{"compound": "Mg2CdSnO4", "space_group": "P4mm", "method": "rev-vdW-DF2", "volume [Å³/atom]": 14.3}
{"compound": "TiMo", "space_group": "Cmmm", "system": "at 8 GPa", "method": "DFT (LDA)", "volume [Å³/atom]": 14.5}
{"compound": "MgZn2O3", "space_group": "Cc", "method": "rigid-ion Morse (force field)", "volume [Å³/atom]": 11.8}
{"compound": "In3Ga3S2Se4", "space_group": "Cm", "method": "PBE+D3(BJ)", "volume [Å³/atom]": 25.7}
{"compound": "Ga3Al5As8", "space_group": "P3m1", "method": "PET-MAD-S 1.6 (machine-learned potential)", "volume [Å³/atom]": 22.9}
{"compound": "SrPbRu2O6", "space_group": "I-42m", "system": "+1% biaxial strain in the (110) plane", "method": "MACE-MPA-0 (machine-learned potential)", "volume [Å³/atom]": 12.8}
{"compound": "Ba2Ru2N3F3", "space_group": "Fmm2", "system": "-1.6% uniaxial strain along [100]", "method": "PET-OMAD-S (machine-learned potential)", "volume [Å³/atom]": 18.6}
{"compound": "cubic perovskite BaCrO3", "method": "MS2", "remark": "not the ground state", "volume [Å³/atom]": 11.9}
{"compound": "Lu2Pb2O7", "space_group": "C2/m", "method": "DFT (PBEsol)", "volume [Å³/atom]": 16.5}
{"compound": "cubic BaTiO3", "space_group": "Pm-3m", "system": "+1.2% biaxial strain in the (001) plane", "measured": "unstrained BaTiO3 (Pm-3m): volume 13.61 Å³/atom (diffraction)", "method": "CHGNet 0.3.0 (machine-learned potential)", "volume [Å³/atom]": 13.3}
{"compound": "GeZrO4", "space_group": "P-4m2", "measured": "GeZrO4 (I41/a): volume 10.41 Å³/atom (diffraction)", "method": "DFT (PBE)", "volume [Å³/atom]": 11.0}
{"compound": "HfSnS4", "space_group": "P2/m", "system": "+1.5% biaxial strain in the (100) plane", "method": "SevenNet-l3i5+D3(BJ) (machine-learned potential)", "volume [Å³/atom]": 22.5}
{"compound": "C15 ZrMo2", "measured": "volume 18.20 Å³/atom (diffraction)", "method": "DFT (PBE)", "volume [Å³/atom]": 18.4}
{"compound": "B2 CoFe", "measured": "volume 11.66 Å³/atom (diffraction)", "method": "MACE-MPA-0 (machine-learned potential)", "volume [Å³/atom]": 11.7}
{"compound": "alpha-SnO", "measured": "volume 18.13 Å³/atom (296 K, diffraction)", "method": "rev-vdW-DF2", "volume [Å³/atom]": 17.9}
{"compound": "wurtzite MnO", "space_group": "P63mc", "system": "spins ferromagnetic", "measured": "MnO (P63mc): volume 13.26 Å³/atom (diffraction)", "method": "DFT (PBEsol)", "volume [Å³/atom]": 13.3}